DFT results

SrAuAl (Pnma)
functional: DFT (r2SCAN)
formation energy: -0.66 eV/atom

NaTlCl4 (I-42m)
functional: r2SCAN+rVV10
density: 3.65 g/cm³
cohesive energy: 2.73 eV/atom

ordered Mg0.5Zn0.5Se2C2N2 (P1)
functional: DFT (r2SCAN)
electronic permittivity: 3.12
lowest optical vibration at Γ: 32 cm⁻¹
highest vibration at Γ, with the longitudinal shift: 2203 cm⁻¹

LiY2AgS4 (P2/m)
functional: DFT (r2SCAN)
magnetic moment: 0.00 μB/atom

Sr(PF6)F (P42_12)
functional: DFT (r2SCAN)
formation energy: -3.30 eV/atom

AgAlSiTe4 (I-4)
functional: hybrid DFT (HSE06)
computed band gap: 1.79 eV

Ac2GeI2 (R-3m)
functional: r2SCAN+rVV10
electron effective mass: 0.47 m_e

CaMgZr2N4 (R-3m)
functional: DFT (r2SCAN)
volume: 12.4 Å³/atom

La2W3O12 (C2/c)
functional: r2SCAN, of the electrons alone, at long wavelengths
refractive index: 1.932
birefringence: 0.048

SrMg5SbAs3 (P3m1)
functional: r2SCAN+rVV10
volume: 24.1 Å³/atom

Cu2Mg(BO3)2 (Pnnm)
functional: DFT (r2SCAN)
volume: 9.3 Å³/atom

Zr2Co (I4/mcm)
functional: PBEsol, quasi-harmonic to first order
mean linear thermal expansion at 300 K by PBEsol: 8.1 10⁻⁶/K
mean linear thermal expansion from 300 to 1000 K by PBEsol: 8.4 10⁻⁶/K
mean Grüneisen parameter at 300 K by PBEsol: 1.28
thermal pressure coefficient at 300 K by PBEsol: 2.97 MPa/K
expt.: linear thermal expansion coefficient = 10.3 10⁻⁶/K (303 to 573 K, high-temperature powder XRD)